crystal, symmetry, theory, calculated band gap [eV], measured
YZrZn17, "R3m, #160", r2SCAN meta-GGA, 0.0, -
MgAg2Au8, C2/m, r2SCAN meta-GGA, 0.0, -
SrSnO3, P21/m, HSE06 hybrid DFT, 3.9, SrSnO3 (Pnma): band gap 4.16 eV
Ac4N3, "R-3m, #166", r2SCAN+rVV10, 0.0, -
Sr4ZnFe3O12, "Im-3m, #229", HSE06 hybrid DFT, 0.0, -
CuSO4·3H2O, Cc, HSE06 hybrid DFT, 4.3, -
KAgF4, "I4/mcm, #140", r2SCAN meta-GGA, 2.2, -
La8P4S3, "C2/m, #12", HSE06 hybrid DFT, 0.0, -
Ca2Pt4AgGe3, P-4m2, r2SCAN meta-GGA, 0.0, -
BiO2, "R3m, #160", HSE06 hybrid DFT, 0.0, BiO2 (C2/c): optical gap 2.0 eV (at an unstated temperature)
Cs2Mg(SeO4)2·6H2O, "P21/c, #14", HSE06 hybrid DFT, 6.2, -
Ca3Cu2Ge2P4, P-3m1, HSE06 hybrid DFT, 0.0, -
BaSrCaBr6, "P-31c, #163", HSE06 hybrid DFT, 5.8, -
NaLi2GdBi2, P-3m1, HSE06 hybrid DFT, 0.2, -
Sr2Pd12Si7, "P-6, #174", HSE06 hybrid DFT, 0.0, -
Ti3VFe4, "P4/mmm, #123", r2SCAN meta-GGA, 0.0, -
RbCr(SeO4)2, "P-3, #147", HSE06 hybrid DFT, 4.9, -
CsTl3Se2, C2/m, HSE06 hybrid DFT, 1.0, -
Na2SrZn2S4, "C2/m, #12", r2SCAN meta-GGA, 2.8, -
FePd4Zn, P4/mmm, HSE06 hybrid DFT, 0.0, -
SrAgAl2Si, "Imm2, #44", r2SCAN meta-GGA, 0.0, -
Sr3La(CN2)2F5, Cm, HSE06 hybrid DFT, 5.5, -
SrAgScTe3, "Cmcm, #63", HSE06 hybrid DFT, 1.1, -
C12H20Ca2CuN6O22, "P-1, #2", HSE06 hybrid DFT, 3.9, -